{"formula": "GeTi3O8", "sg": "P-4m2", "xc": "PET-OMAD-S (machine-learned potential)", "cell volume per atom [A^3/atom]": 11.2}
{"formula": "FeNi2", "sg": "Cmmm", "xc": "GGA-PBE", "cell volume per atom [A^3/atom]": 11.2}
{"formula": "ZrS3", "sg": "No. 11", "case": "(001) biaxial strain, ε = +1%", "xc": "MACE-MPA-0+D3(BJ) (machine-learned potential)", "cell volume per atom [A^3/atom]": 21.0}
{"formula": "Li4AsH", "sg": "No. 88", "case": "-0.75% uniaxial deformation along [001]", "xc": "GGA-PBEsol", "cell volume per atom [A^3/atom]": 14.8}
{"formula": "YSc2N3", "sg": "No. 139", "xc": "PET-OMat-S (machine-learned potential)", "cell volume per atom [A^3/atom]": 12.7}
{"formula": "RbMnBi", "sg": "P4/nmm", "xc": "CHGNet 0.3.0 (machine-learned potential)", "cell volume per atom [A^3/atom]": 36.4}
{"formula": "NbTaSi4", "sg": "No. 3", "xc": "GGA-PBEsol", "cell volume per atom [A^3/atom]": 14.4}
{"formula": "Ni4Fe3Mn", "sg": "No. 10", "xc": "MEAM (force field)", "cell volume per atom [A^3/atom]": 11.6}
{"formula": "Al2In3PSb4", "sg": "No. 160", "xc": "GGA-PBE", "cell volume per atom [A^3/atom]": 32.1}
{"formula": "Ti2ZrPb3O9", "sg": "No. 25", "case": "(001) biaxial strain, ε = +1%", "xc": "SevenNet-l3i5 (machine-learned potential)", "cell volume per atom [A^3/atom]": 14.3}
{"formula": "B5AlN6", "sg": "R3", "xc": "GGA-PBEsol", "cell volume per atom [A^3/atom]": 6.6}
{"formula": "PdCaF4", "sg": "No. 140", "xc": "GGA-PBEsol", "cell volume per atom [A^3/atom]": 13.3}
{"formula": "SnBaO2S", "sg": "No. 123", "case": "pressure: 3 GPa", "xc": "GGA-PBE", "cell volume per atom [A^3/atom]": 18.5}
{"formula": "PtCo2Fe3", "sg": "No. 164", "xc": "GGA-PBE", "cell volume per atom [A^3/atom]": 12.5}
{"formula": "InAlAsBi", "sg": "No. 25", "case": "(100) biaxial strain, ε = -3%", "xc": "RPBE", "cell volume per atom [A^3/atom]": 30.7}
{"formula": "orthorhombic MgGeN2", "sg": "Pna21", "xc": "PET-OMat-S (machine-learned potential)", "cell volume per atom [A^3/atom]": 12.1}
{"formula": "GeZr2SiO8", "sg": "I-4", "xc": "GGA-PBEsol", "cell volume per atom [A^3/atom]": 10.1}
{"formula": "Zr2PbBaO6", "sg": "No. 38", "case": "pressure: 6 GPa", "xc": "GGA-PBEsol", "cell volume per atom [A^3/atom]": 14.0}
{"formula": "NbTaN2", "sg": "No. 12", "xc": "MACE-MPA-0 (machine-learned potential)", "cell volume per atom [A^3/atom]": 11.4}
{"formula": "WNi2RuSi4", "sg": "Pm", "case": "at 6 GPa", "xc": "GGA-PBEsol", "cell volume per atom [A^3/atom]": 12.7}
{"formula": "In3Sc2YN6", "sg": "No. 8", "xc": "r²SCAN", "cell volume per atom [A^3/atom]": 12.6}
{"formula": "Ni3Co3Cu2", "sg": "No. 166", "case": "pressure: 20 GPa", "xc": "EAM (force field)", "cell volume per atom [A^3/atom]": 10.1}
{"formula": "tetragonal PbTiO3", "sg": "P4mm", "case": "+3% uniaxial strain along [110]", "xc": "GGA-PBEsol", "cell volume per atom [A^3/atom]": 12.5, "observed": "unstrained PbTiO3 (P4mm): volume = 12.67 Å³/atom (158 K, diffraction)"}
{"formula": "rutile VO2", "sg": "P42/mnm", "case": "-1.2% uniaxial strain along [001]", "xc": "GGA-PBEsol", "cell volume per atom [A^3/atom]": 9.7, "observed": "unstrained VO2 (P42/mnm): volume = 9.77 Å³/atom (diffraction)"}